When Al2Fe3O12Si3 garnet is calculated with BEEF-vdW, the length of lattice vector a is 11.675 Å. Measurements on it find a = 11.532 Å (almandite (garnet), 296 K, X-ray diffraction).
We ran optB86b-vdW on Ru2TiGe (Fm-3m) and found that its length of lattice vector a is 6.044 Å. Measurements on it find a = 6.034 Å (polycrystal, 300 K, powder X-ray diffraction).
We ran HSE06 on fluorite-type AuIn2 and found that its Debye characteristic temperature is 175 K. Experiment gives it a Debye temperature of 187 K (CaF2 type, calorimetric, extrapolated to 0 K).
When Cu2O2Sr (No. 141) is calculated with RPBE, the V/N is 15.8 A^3/atom.
When rock-salt FLi is calculated with BLYP, the electronic part of the relative permittivity (ε_el) is 2.02. Experimentally, it has an electronic permittivity of 1.9 (table mostly at 300 K).
When alpha-ILiO3 (structure from r2SCAN relaxation) is calculated with r2SCAN with independent particles and r2SCAN's gap, the electronic part of the relative permittivity (ε_el) is 3.99. As measured, it has an electronic permittivity of 3.61 (in the basal plane, measured optical dielectric tensor).
When beta-pyrochlore KO6Os2 is calculated with r2SCAN+rVV10, the spin moment per Os atom is 0.65 μ_B.
When alunite (Al3H6KO14S2) is calculated with LAK, the V/N is 9.4 A^3/atom. Experiment gives it a volume of 9.42 Å³/atom (diffraction).